Calculated properties

Q: What does HSE06 give for rhombohedral SmLiTe$_{2}$ [R-3m] (remark: 4f levels left out)?
A: The computed direct band gap is 2.68 eV and the computed band gap with SOC is 1.12 eV.

Task: estimate the PBEsol result for monoclinic Zn$_{2}$Zr$_{4}$O(20-3) surface [C2/m].
Answer: surface energy γ 1.8 J m-2

Task: estimate the r2SCAN result for tetragonal CdCuAgSiSe$_{4}$ [I-4].
Answer: E$_{form}$ -0.5 eV atom⁻¹

Task: estimate the r2SCAN result for cubic Th$_{2}$C [Fd-3m].
Answer: volume per atom 25 Å³ per atom

Task: estimate the r2SCAN result for tetragonal BiGdTe [P4/nmm].
Answer: density ρ 8.99 g/cm³, formation energy with respect to competing phases -27 meV per atom, E$_{coh}$ 4.05 eV atom⁻¹ and D(E$_{F}$) 0.11 per eV per atom

Task: estimate the r2SCAN result for Co3Ni [Pm-3m].
Answer: shear modulus of elasticity 87 GPa and E-modulus 230 GPa

Q: What does r2SCAN give for Sc2SbSe [Pmmn]?
A: The width of the photon-energy range with indefinite permittivity is 0.00 eV, the CIELAB chroma C*$_{ab}$ is 2, the L* is 67, the a* value is -1, the b* (yellowness/blueness) is -2 and the plasma energy (minimum over polarisation directions) is 2.82 eV.

Task: estimate the HSE06 result for tetragonal SnZnCuAgSe$_{4}$ [I-4].
Answer: maximum directional lattice thermal conductivity κ$_{lat}$ at room temperature (BTE with HSE06 force constants) 2.46 W m⁻¹ K⁻¹

Q: What does PBEsol give for monoclinic CuGe$_{2}$As$_{3}$ [Cc]?
A: The B$_{0}$ is 72 GPa.

Task: estimate the r2SCAN result for monoclinic Ge$_{2}$MoO$_{5}$ [P2$_{1}$/c].
Answer: volume per atom 17 Å³ per atom

Q: What does Boltzmann equation in r²SCAN+rVV10 give for BaIn2Sb4 [Pnma]?
A: The Wigner coherence term as a fraction of the total lattice thermal conductivity at room temperature (r2SCAN, Boltzmann transport) is 11.65 %, the lattice thermal conductivity anisotropy ratio κ$_{max}$/κ$_{min}$ at room temperature (BTE, r2SCAN) is 2.58, the lattice thermal conductivity along the least conductive direction at room temperature (BTE, r2SCAN) is 0.62 W m⁻¹ K⁻¹, the mean fractional phonon linewidth at room temperature from r²SCAN Boltzmann transport calculations is 1.81 % and the r²SCAN+rVV10 κ$_{l}$,avg at room temperature is 1.03 W m⁻¹ K⁻¹.
In experiments on it, the thermal conductivity is 1.7 W/(m K) (298 K, total, ingot sample, p-type).

Task: estimate the r²SCAN+rVV10 result for ScInSe2 [R-3m].
Answer: E$_{form}$ -1.4 eV atom⁻¹

Task: estimate the Meep, on r²SCAN result for orthorhombic Al$_{2}$CoHf [Cmcm].
Answer: wire-grid polarizer extinction ratio at 365 nm 27.0 dB and wire grid polarizer transmission (365 nm) 65 %

Q: What does r2SCAN give for orthorhombic Ti$_{4}$N(110) surface [Cmmm]?
A: The surface energy γ is 2.2 J m-2.

Q: What does r2SCAN give for cubic Al$_{4}$MgCa [F-43m]?
A: The volume per atom is 20 Å³ per atom.

Task: estimate the Ziman's formula (on r²SCAN's electron-phonon coupling, with PBEsol's spin-orbit correction) result for orthorhombic RuW$_{5}$Ta$_{6}$ [Immm].
Answer: r2SCAN phonon-limited temperature coefficient of resistivity α at room temperature with any correction for spin-orbit coupling 0.364 % per K

Task: estimate the r2SCAN result for NiAs-type magnesium telluride(11-24) surface [P6$_{3}$/mmc].
Answer: surface energy γ 0.4 J m-2

Task: estimate the r2SCAN result for orthorhombic ordered NiSn$_{0.25}$Ge$_{0.75}$(013) surface [Imm2] (treated as non-magnetic).
Answer: surface energy γ 1.3 J m-2

Q: What does r²SCAN+rVV10 give for chalcopyrite cadmium germanium diphosphide(110) surface?
A: The IP is 5.6 eV.

Task: estimate the G₀W₀@r²SCAN result for rhombohedral tetraaluminium tricarbide.
Answer: computed min. direct gap (G0W0, incl. SOC) 3.12 eV and smallest vertical gap minus band gap by single-shot GW including spin-orbit effects 0.71 eV

Q: What does PBEsol give for antiperovskite AlTi$_{3}$N?
A: The E$_{form}$ is -1.0 eV atom⁻¹.

Task: estimate the r2SCAN result for In3VO6 [R-3].
Answer: shear modulus of elasticity 67 GPa and E-modulus 179 GPa

Q: What does r2SCAN give for monoclinic HfMg$_{2}$O$_{4}$ [C2/m]?
A: The lattice thermal conductivity along the a axis at room temperature from the Boltzmann transport equation with r2SCAN is 9.52 W m⁻¹ K⁻¹, the lattice thermal conductivity along the b axis at room temperature (BTE, r2SCAN) is 17.30 W m⁻¹ K⁻¹, the lattice thermal conductivity along [001] at room temperature obtained by solving the BTE with r2SCAN force constants is 12.38 W m⁻¹ K⁻¹, the phonon MFP at 50% of cumulative κ$_{L}$ at room temperature from the Boltzmann transport equation with r2SCAN is 107.6 nm, the lattice contribution to the thermal conductivity at room temperature (directional average, single isotope per element, r2SCAN + BTE) is 13.56 W m⁻¹ K⁻¹ and the relative weight of four-phonon processes in the scattering of heat-conducting phonons at room temperature (r2SCAN Boltzmann transport) is 9.3 %.

Task: estimate the DD-r²SCANH with spin-orbit coupling result for Ga3AlO6 [P-1].
Answer: computed band gap 6.1 eV
Measurements on Al0.5Ga1.5O3 (alloy, monoclinic beta, C2/m) find a band gap of 5.15 eV (film, XPS energy loss onset).

Q: What does r2SCAN give for Sb(N3)Cl4 [P21/c]?
A: The r2SCAN-calculated ε$_{inf}$ is 3.13.

Q: What does r²SCAN+rVV10 give for stannite GaZn$_{2}$CuS$_{4}$?
A: The E$_{form}$ is -0.8 eV atom⁻¹.

Task: estimate the r2SCAN result for triclinic ordered Hf$_{0.75}$Zr$_{0.25}$O$_{2}$ [P1].
Answer: volume per atom 11 Å³ per atom

Task: estimate the r2SCAN result for monoclinic HgMg$_{2}$Te$_{3}$ [Cc].
Answer: hydrostatic charge constant (d$_{h}$) 0.1 pC/N, highest piezoelectric charge constant in shear 5.0 pC/N, highest piezoelectric coupling k² for thickness-shear vibration 0.4 % and figure of merit for sensing in a substrate-clamped film 1.1 GV/m

Task: estimate the r²SCAN+DMFT at 600 K with no U on the anions, paramagnetic, from the conductivity under 0.5 eV result for Ruddlesden-Popper FeSr$_{2}$O$_{4}$.
Answer: effective plasma frequency ω$_{p}$ from the DMFT optical spectral weight below 0.5 eV 1.18 eV

Q: What does r2SCAN give for BaMg2O3 [Cmc21] (temperature: 300)?
A: The largest eigenvalue of κ$_{lat}$ (r2SCAN, phonon BTE, T = 300 K) is 6.40 W m⁻¹ K⁻¹, the lattice contribution to the thermal conductivity at room temperature (directional average, single isotope per element, r2SCAN + BTE) is 5.68 W m⁻¹ K⁻¹, the relative weight of four-phonon processes in the scattering of heat-conducting phonons at room temperature (r2SCAN Boltzmann transport) is 9.5 %, the phonon MFP at 50% of cumulative κ$_{L}$ at room temperature from the Boltzmann transport equation with r2SCAN is 41.1 nm, the lattice thermal conductivity along the a axis at room temperature from the Boltzmann transport equation with r2SCAN is 5.27 W m⁻¹ K⁻¹ and the lattice thermal conductivity along the b axis at room temperature (BTE, r2SCAN) is 5.14 W m⁻¹ K⁻¹.

Task: estimate the r²SCAN+rVV10 result for tetragonal TmAsSe [P4/nmm].
Answer: density ρ 8.49 g/cm³, formation energy with respect to competing phases 12 meV per atom and D(E$_{F}$) 0.12 per eV per atom

Q: What does G₀W₀@r²SCAN give for orthorhombic strontium diazide (Sr(N$_{3}$)$_{2}$) [Fddd]?
A: The onset energy of fast electron-initiated impact ionization (G0W0) is 11.38 eV, the computed G₀W₀ bandgap E$_{g}$ entering the impact ionisation rates is 7.01 eV, the fast impact ionisation onset E$_{onset}$ for holes (G₀W₀) is 15.6 eV and the electron lifetime τ(E$_{c}$ + 15 eV) from G_0W_0 is 1.86 fs.